* ordered Sn$_{0.75}$Ge$_{0.25}$O$_{2}$ (C2/m), uniaxial [010] strain of -0.8%: PET-OMat-S (machine-learned potential) volume 11.8 Å³/atom
* Hg$_{2}$AsCl (P3m1): DFT-PBEsol volume 26.1 Å³/atom
* Zr$_{2}$NbCN$_{2}$ (Pm): DFT-PBEsol volume 12.5 Å³/atom
* MgCd$_{2}$O$_{3}$ (P$\bar{3}$m1), biaxially strained by -2% in the (0001) plane: DFT-PBEsol volume 11.5 Å³/atom
* ordered Sn$_{0.5}$Si$_{0.5}$O$_{2}$ (P2): SevenNet-l3i5+D3(BJ) (machine-learned potential) volume 13.9 Å³/atom
* K$_{4}$HgCS (R3m), biaxially strained by +2% in the (0001) plane: DFT-PBE volume 31.4 Å³/atom
* cubic perovskite cesium lead fluoride: SevenNet-0 (machine-learned potential) volume 23.5 Å³/atom [experimental value: volume 22.12 Å³/atom (diffraction)]
* Ca2RhNiIn2 (P21/m): DFT-PBE volume 21.8 Å³/atom